First-principles data

Mg3NiSb (Pbam) by r²SCAN+rVV10 → formation energy -0.27 eV/atom
TaNb2Te5 (C2/m) by r²SCAN+rVV10 → formation energy -0.50 eV/atom
Mg2PtAu (Fm-3m) by DFT-r2SCAN → bulk modulus 112 GPa
InSb (C2/m) by r²SCAN+rVV10 → shear modulus 18 GPa, Young's modulus 48 GPa [lab value: InSb (F-43m): shear modulus = 22.1 GPa (isotropic average of measured elastic constants); InSb (zincblende, F-43m): Young's modulus = 61.9 GPa (isotropic polycrystal average)]
NaV3O6 (P21/c) by DFT-r2SCAN → density 4.39 g/cm³, energy above competing phases 18 meV/atom, cohesive energy 5.80 eV/atom
Y11Sb5O28 (Pm) by diffusion Monte Carlo on cohesion (with LDA's fixed nodes) → cohesive energy by diffusion Monte Carlo 6.30 eV per atom
NbCo3P2 (Pmmn) by DFT-PBEsol (remark: the magnetic order is undecided) → largest atomic moment 0.88 μB, magnetisation 0.18 T, size of the spin polarisation at Fermi level 9 %, lead of parallel spins over the best other order 3 meV per magnetic atom
LuPtAu (P-62m) by DFT-r2SCAN → bulk modulus 133 GPa
Gd3Y13O24 (P1), (1-31) surface by DFT-r2SCAN → surface energy 1.07 J/m2
Mn3Ni4Ga (P4/mmm) by DFT-r2SCAN → shear modulus 46 GPa, Young's modulus 126 GPa
Ba3Sn3Bi4 (Cmmm) by DFT-r2SCAN → magnetic moment 0.00 μB/atom
ZrFeSn2 (P-4m2) by DFT-r2SCAN → formation energy -0.28 eV/atom
Y2GeS (R-3m) by r²SCAN+rVV10 → shear modulus 49 GPa, Young's modulus 121 GPa
(Te4)(S2O6) (P-1) by r²SCAN+rVV10 → volume 19.7 Å³/atom
La2GeTe4 (P-4m2) by r²SCAN+rVV10 → magnetic moment 0.00 μB/atom
gamma-Be2(BO3)F by diffusion Monte Carlo on cohesion (with LDA's fixed nodes) → cohesive energy by diffusion Monte Carlo 6.21 eV per atom
KV4O10 (Pma2) by r²SCAN+U → bulk modulus 34 GPa
ZrFeP (Pnma) by DFT-r2SCAN → formation energy -1.01 eV/atom
SrCaFe3RuSi4 (P4/nmm) by DFT-r2SCAN (remark: the magnetic order is undecided) → magnetic moment 0.00 μB/atom
ReO2 (Pbcn) by r²SCAN+rVV10 → magnetic moment 0.00 μB/atom
Pt2GaB2 (P63/mmc) by DFT-r2SCAN → density 11.98 g/cm³, energy above competing phases 296 meV/atom, cohesive energy 5.39 eV/atom, states at Fermi level 0.32 per eV per atom
PdHfO4 (P2/m) by DFT-r2SCAN → magnetic moment 0.00 μB/atom
Ni6CoMn8O23F (P1) by DFT-HSE06 → formation energy -1.60 eV/atom
Ra2SiO4 (C2/m) by DFT-r2SCAN → density 7.37 g/cm³, energy above competing phases 71 meV/atom, cohesive energy 5.80 eV/atom
Pt3Zn5Sn2 (P4/mmm) by DFT-r2SCAN → density 11.22 g/cm³, energy above competing phases 245 meV/atom, cohesive energy 3.33 eV/atom, states at Fermi level 0.31 per eV per atom
Ba2Ni2O5 (R-3m) by r²SCAN+U → shear modulus 36 GPa, Young's modulus 96 GPa
Ag3Ga2P3 (Pm) by r²SCAN+rVV10 → density 6.12 g/cm³, energy above competing phases 69 meV/atom, cohesive energy 3.47 eV/atom, states at Fermi level 0.14 per eV per atom
AlTiN (I41md) by DFT-r2SCAN → magnetic moment 0.00 μB/atom
RbNaLiMn3P3 (P4mm) by r²SCAN+rVV10 → formation energy -0.70 eV/atom
Na2HgSn (Cmcm), temperature: 300, doping: 20 by scattering in proportion to the density of states in r²SCAN with spin-orbit coupling → Seebeck coefficient with 10²⁰ electrons per cm³ at 300 K, with scattering in proportion to the density of states -27 μV/K, Seebeck coefficient with 10²⁰ holes per cm³ at 300 K, with scattering in proportion to the density of states -23 μV/K
BaSrNi2O4 (I4/mmm) by DFT-r2SCAN → bulk modulus 113 GPa
Cs10Sn4Te3 (I-42m) by r²SCAN+rVV10 → shear modulus 4 GPa, Young's modulus 11 GPa